With r2SCAN+rVV10 shifted to the HSE06 gap, we obtain for VSbS₃ [Pnma] a refractive index at long wavelengths of 3.26, an electronic permittivity of 10.6, a refractive index at 589 nm of 3.65, a birefringence at long wavelengths of 0.179, a birefringence at 589 nm of 0.667 and an onset of direct absorption at 1 per μm of 1.45 eV. Experiment gives PbSeO3 (P21/m) a refractive index of 2.14 (mineral optics). Calculations on PbSeO₃ [P2₁/c] with r2SCAN shifted to the HSE06 gap + spin-orbit coupling yield a refractive index at 589 nm (at 37° from c) of 2.15, a refractive index at 589 nm (along b) of 2.16 and a refractive index at 589 nm (at 50° from a) of 2.22. With r2SCAN+rVV10, we obtain for CuC10N2H8Cl4 [P-1] a gap slope with pressure of -4.5 meV/GPa, a theoretical gap slope with log volume of 0.06 eV, a theoretical least direct gap slope with log volume of 0.10 eV and a hydrostatic bulk modulus of 12.5 GPa. Calculations on CaLaPdGe₂ [C2/m] with r2SCAN yield an elastic constant (C11) of 93.2 GPa, an elastic constant (C12) of 55.8 GPa, an elastic constant (C13) of 40.2 GPa, an elastic constant (C22) of 120 GPa, an elastic constant (C23) of 61.1 GPa and an elastic constant (C33) of 112 GPa.